Simulation summary

With DFT-PBE, we obtain for InAuO (Cmme, orthorhombic) (at 3 GPa) a lattice constant a of 6.275 angstrom, a b-axis lattice constant of 8.553 angstrom, a unit cell dimension c of 4.459 angstrom, a theoretical density of 9.097 g/cm³, a mean distance to the closest neighbouring atom of 2.132 angstrom and a distance from indium to the closest atom in its first coordination shell of 2.337 angstrom.
Calculations on Ge<sub>3</sub>Si<sub>3</sub>N<sub>8</sub> (C2, monoclinic) (+0.75% biaxial strain in the (010) plane) with MACE-MPA-0 (machine-learned potential) yield an average volume per atom of 10.8 A^3/atom.
With DFT-PBEsol, we obtain for CsPbCl3 (R3m) (+1% biaxial strain in the (0001) plane) an ε<sub>⊥</sub> (normal to the (0001) plane) of -1.492 %.
With SevenNet-0 (machine-learned potential), we obtain for In6AlAs7 (I-4m2) (-4.5% uniaxial strain along [110]) an average volume per atom of 28.3 A^3/atom.
With DFT-PBEsol, we obtain for TiMn<sub>2</sub> (P6<sub>3</sub>/mmc, hexagonal) (-2.25% biaxial strain in the (0001) plane) a DOS near E<sub>F</sub> (about ±0.4 eV) of 1.234 states/eV per atom, a strain energy of 15.95 meV atom⁻¹ and an average in-plane normal stress (+ tensile, − compressive) of -9.266 GPa.
With r2SCAN+D3(BJ), we obtain for Ag2CuSn (P3m1) (at 2.5 GPa) (remark: doubtful: the k-mesh, or the interpolation on it, may be too coarse) a DOS near E<sub>F</sub> (about ±0.2 eV) of 0.331 states/eV per atom and a Fermi velocity averaged over the Fermi surface of 9.569 10⁵ m/s.
With PBEsol+D3(BJ), we obtain for Ag<sub>3</sub>AsSe<sub>3</sub> (R3c, rhombohedral) a calculated bandgap energy of 0.71 eV.
With DFT-PBE, we obtain for LaCrO3 (Pm-3m) (remark: not the ground state) a lattice constant a of 3.898 angstrom, a theoretical density of 6.698 g/cm³, a mean distance to the closest neighbouring atom of 2.110 angstrom and a min. NN distance for Cr of 1.949 angstrom. When LaCrO3 (Pm-3m) is measured, a = 3.9 Å (diffraction). When LaCrO3 (perovskite, Pnma) is measured, the density is 6.74 g/cm³.
With DFT-PBEsol, we obtain for Fe<sub>5</sub>B<sub>2</sub>Si (I4/mcm, tetragonal) (-0.75% uniaxial strain along [001]) a DOS near E<sub>F</sub> (about ±0.4 eV) of 0.880 states/eV per atom, a spin polarization ratio near the Fermi energy of -40.40 % and a largest local magnetic moment (spin contribution) of 2.094 Bohr magnetons.
Calculations on Co4N (Pm-3m) with PW91 yield a DOS near E<sub>F</sub> (about ±0.2 eV) of 1.312 states/eV per atom, a spin polarization ratio near the Fermi energy of -78.41 % and a largest local magnetic moment (spin contribution) of 1.890 Bohr magnetons. In experiments on Co4N (Pm-3m), the ordered moment is 1.48 μB (film, for Co, 300 K, XMCD).
With DFT-PBE, we obtain for HfS2 (P21/c) an average volume per atom of 20.2 A^3/atom.
Calculations on Ni<sub>2</sub>TeO<sub>6</sub> (P4<sub>2</sub>/mnm, tetragonal) with DFT-PBE yield a theoretical density of 6.129 g/cm³, a mean distance to the closest neighbouring atom of 1.935 angstrom, a lattice constant a of 4.520 angstrom, a unit cell dimension c of 9.045 angstrom and a mean bond length between the Ni site and its 6 nearest neighbours of 1.936 angstrom.
Calculations on Rh<sub>6</sub>PbGe (P-6m2, hexagonal) (+2.4% biaxial strain in the (0001) plane) with DFT-PBE yield a DOS near E<sub>F</sub> (about ±0.2 eV) of 0.918 states/eV per atom, a strain energy of 15.20 meV atom⁻¹ and an average in-plane normal stress (+ tensile, − compressive) of 6.155 GPa.
Calculations on CaSnTi<sub>2</sub>O<sub>6</sub> (P4/mmm, tetragonal) with LDA (VWN) yield a calculated minimum direct energy gap of 1.727 eV.
Calculations on indium nitride with DFT-PBE (remark: doubtful) yield a Hill-averaged shear modulus G<sub>H</sub> of 52.88 GPa, a Young's modulus (Voigt–Reuss–Hill average) of 138.9 GPa, an elastic modulus C<sub>11</sub> of 201.4 GPa, an elastic modulus C<sub>12</sub> of 96.26 GPa, an elastic modulus C<sub>13</sub> of 77.18 GPa and an elastic modulus C<sub>33</sub> of 210.9 GPa. Measurements on it find a C12 of 104 GPa (298 K). Measurements on InN (P63mc) find a C11 of 225 GPa (film, grazing-incidence inelastic x-ray scattering), a C13 of 108 GPa (film, grazing-incidence inelastic x-ray scattering) and a C33 of 265 GPa (film, grazing-incidence inelastic x-ray scattering).
Calculations on Si<sub>2</sub>GeO<sub>6</sub> (C222, orthorhombic) (+2% uniaxial strain along [100]) with PET-OMat-S (machine-learned potential) yield an average volume per atom of 15.0 A^3/atom.
With AM05, we obtain for CdZnF<sub>4</sub> (Cmmm, orthorhombic) (-2% uniaxial strain along [100]) an average volume per atom of 13.1 A^3/atom.
Calculations on TiMoN<sub>2</sub> (Cc, monoclinic) (-1.5% biaxial strain in the (100) plane) with DFT-r2SCAN yield a longest N–X distance (X = first-shell neighbor) of 2.213 angstrom and an ε<sub>⊥</sub> (normal to the (100) plane) of 1.724 %.
Calculations on FeCo<sub>2</sub>Sn<sub>3</sub> (Cmmm, orthorhombic) with DFT-PBEsol yield a DOS near E<sub>F</sub> (about ±0.2 eV) of 1.046 states/eV per atom, a spin polarization ratio near the Fermi energy of -59.56 % and a largest local magnetic moment (spin contribution) of 1.433 Bohr magnetons.
Calculations on Zn<sub>2</sub>SSe (P-4m2, tetragonal) (+0.5% biaxial strain in the (001) plane) with Stillinger-Weber (force field) yield an average volume per atom of 21.6 A^3/atom.
With DFT-HSE06, we obtain for CdPb<sub>4</sub>Se<sub>5</sub> (I-4m2, tetragonal) a calculated minimum direct energy gap of 1.328 eV.
With GFN1-xTB (tight binding), we obtain for rhombohedral bismuth(III) selenide (at 1.5 GPa) (remark: without LO-TO splitting) a highest Γ-point phonon frequency of 210 cm⁻¹. As measured, Bi2Se3 (rhombohedral tetradymite, R-3m) at ambient pressure has a highest zone-centre phonon of 178.2 cm⁻¹ (single crystal, 10 K, Raman scattering).
Calculations on CuBiOTe (P4/nmm, tetragonal) (+0.5% biaxial strain in the (001) plane) with MACE-MPA-0 (machine-learned potential) yield an average volume per atom of 20.1 A^3/atom.
With DFT-PBEsol, we obtain for CsCl-type ZrZn a theoretical density of 7.307 g/cm³, a mean distance to the closest neighbouring atom of 2.849 angstrom, a lattice constant a of 3.289 angstrom and a mean bond length between the Zr site and its 8 nearest neighbours of 2.849 angstrom. In the lab, it shows a = 3.336 Å (CsCl type).
Calculations on SiGe (I-4m2, tetragonal) with MS2 yield a calculated bandgap energy of 0.00 eV. When Si0.5Ge0.5 (alloy, amorphous) is measured, the optical gap is 1.45 eV (film, hydrogenated a-Si,Ge:H, about 50 at.% Ge, glow discharge, Tauc plot).
With rev-vdW-DF2+U, we obtain for SrAl2TiO6 (R32) a calculated bandgap energy of 1.96 eV.
Calculations on SnSi<sub>4</sub>C<sub>5</sub> (P3m1, trigonal) (+1.6% biaxial strain in the (0001) plane) with GFN1-xTB (tight binding) yield a strain energy of 8.922 meV atom⁻¹ and an average in-plane normal stress (+ tensile, − compressive) of 7.460 GPa.
Calculations on MnRu<sub>3</sub> (P4/mmm, tetragonal) (on the lattice of MnFe3) with DFT-PBEsol yield a mean distance to the closest neighbouring atom of 2.369 angstrom and a mean bond length between the Ru site and its 8 nearest neighbours of 2.437 angstrom.
Calculations on Al2TaNbO8 (Cm) (-1.5% biaxial strain in the (001) plane) with DFT-PBE yield an average volume per atom of 11.8 A^3/atom.
With DFT-PBEsol, we obtain for Ti2HfO5 (Cm) a calculated bandgap energy of 0.00 eV.
Calculations on a nanosheet of WSeTe with DFT-r2SCAN (remark: doubtful) yield a CBM depth below vacuum of 4.08 eV.
With DFT-PBEsol, we obtain for Nb<sub>2</sub>AlC MAX phase (P6<sub>3</sub>/mmc, hexagonal) an average volume per atom of 14.3 A^3/atom.